Experimentally, Ti3O (P-31c) at ambient pressure has a volume of 13.72 Å³/atom (diffraction). When Ti3O (R32) (at 8 GPa) is calculated with GFN1-xTB (tight binding), the atomic volume is 13 Å³/atom.
When BaPbCl4 (P4/mmm) is calculated with PET-MAD-S 1.6 (machine-learned potential), the atomic volume is 31 Å³/atom.
Experimentally, TaNi2 (I4/mmm) has a volume of 13.11 Å³/atom (diffraction). When TaNi2 (Fd-3m) is calculated with mBEEF, the atomic volume is 12 Å³/atom.
We ran rMS-RPBEl on Cd3GeTe4 (Pm-3m) and found that its atomic volume is 28 Å³/atom.
We ran r2SCAN meta-GGA on NiPt2AgAl4 (Pmmm) and found that its atomic volume is 14 Å³/atom.
We ran DFT (PBEsol) on CaCu2GeS4 (I-42m) and found that its atomic volume is 20 Å³/atom.
When CaLiBi (P4/nmm) is calculated with DFT (PBEsol), the atomic volume is 26 Å³/atom.
When unstrained WAlO4 (C2/m) is measured, the volume is 9.78 Å³/atom (diffraction). We ran r2SCAN meta-GGA on WAlO4 (Cmmm) (uniaxially strained by +0.75% along [010]) and found that its atomic volume is 10 Å³/atom.